Computed values

ordered GaTe$_{0.25}$S$_{0.75}$ (P3m1), under biaxial strain of -1.5% in the (0001) plane by rVV10 → lowest optical phonon at the zone centre (negative if imaginary) 19.80 cm⁻¹
NbAu (P4/mmm) by MS2 → volume 17.1 Å³/atom
B$_{2}$NP (Pmn2$_{1}$), under an applied pressure of 6 GPa by TASK → theoretical smallest direct gap 0.949 eV
CsRb2TcO4 (I-4) by r2SCAN meta-GGA → volume 22.4 Å³/atom
Ca$_{6}$PdSb$_{2}$Au$_{3}$ (Immm) by MACE-MPA-0 (machine-learned potential) → formation energy -0.85 eV/atom
Mg3Y6AlIn2 (Immm) by DFT (PBEsol) → density of states within about 0.4 eV of the Fermi level 0.654 states/eV per atom, shear modulus (Hill average) 33.35 GPa, Young's modulus (Hill average) 83.81 GPa, highest zone-centre vibration of the computed cell 243.4 cm⁻¹, energy of mixing from MgY2Al and MgY2In in the Fm-3m structure -1.082 meV/atom, Poisson's ratio (Hill average) 0.256
Mg2CdZnO4 (P-42m) by r2SCAN meta-GGA → formation energy -2.10 eV/atom
MgZnGeS$_{4}$ (I$\bar{4}$), uniaxial [110] strain of -1.2% by DD-r2SCANH → theoretical smallest direct gap 4.150 eV
ZrZnGa (F$\bar{4}$3m) by HSE06 hybrid DFT → theoretical band gap 0.00 eV
HfSeS (P3m1), (3+3) SL by PET-OMAD-S+D3(BJ) (machine-learned potential) → mean lattice thermal conductivity at 300 K 7.121 W/(m K), lattice thermal conductivity across the c axis at 300 K 9.897 W/(m K), lattice thermal conductivity along the c axis at 300 K 1.570 W/(m K), mean lattice thermal conductivity at 300 K with a single isotope of each element 7.221 W/(m K)
Ca$_{4}$Ag$_{3}$AuAs$_{4}$ (Imm2) by HSE06 hybrid DFT → theoretical band gap 0.00 eV
AgGaSi$_{5}$ (P4/mmm), fixed AgGaAl$_{5}$ cell by HSE06 hybrid DFT → theoretical band gap 0.00 eV
ordered GaP$_{0.4}$As$_{0.6}$ (Cm), under an applied pressure of 6 GPa by HSE06 hybrid DFT → theoretical band gap 1.95 eV [experiment: GaP0.4As0.6 (alloy, F-43m) at ambient pressure: band gap = 1.91 eV (300 K)]
Sn$_{2}$C$_{3}$Si$_{3}$ (Cmm2) by DFT (PBEsol) → formation energy 0.61 eV/atom
ordered PtI$_{0.5}$Br$_{1.5}$ (P1) by r2SCAN+SOC (remark: doubtful) → hole mass (harmonic mean over directions) 3.026 m_e
AgCuBi (F$\bar{4}$3m) by DFT (PBEsol) → density of states within about 0.4 eV of the Fermi level 0.356 states/eV per atom, highest zone-centre vibration of the computed cell 169.9 cm⁻¹
BaCaZnTe$_{3}$ (Cmcm), +2.25% [001]/[100] shear strain by DFT (PBEsol) → energy relative to the unstrained cell 1.029 meV/atom, shear stress 0.460 GPa
Mo2H (I41/amd), on the lattice of V2H by DFT (PBEsol) → theoretical band gap 0.00 eV
YZn$_{2}$Al$_{3}$ (P6/mmm) by DFT (PBEsol) → volume 17.7 Å³/atom
Rb₂AsBr₅ (I4mm) by DFT (PBEsol) → electron effective mass 0.64 m_e
lithium hydrogen selenide (LiHSe) (Cc), uniaxial [001] strain of -1.6% by PET-OMat-S (machine-learned potential) (remark: without LO-TO splitting) → highest zone-center phonon 2299 cm-1
diiron phosphide (Fe$_{2}$P) (I4/mcm) by SOGGA → magnetic moment 0.92 μB/atom [experiment: Fe2P (P-62m): saturation moment per atom = 0.98 μB (single crystal, 4.2 K, magnetization along the principal axes)]
L12 PtNi$_{3}$ by WC → formation energy -0.05 eV/atom
Al$_{6}$As$_{5}$Sb (Pmm2) by r2SCAN meta-GGA (remark: without LO-TO splitting) → highest zone-center phonon 385 cm-1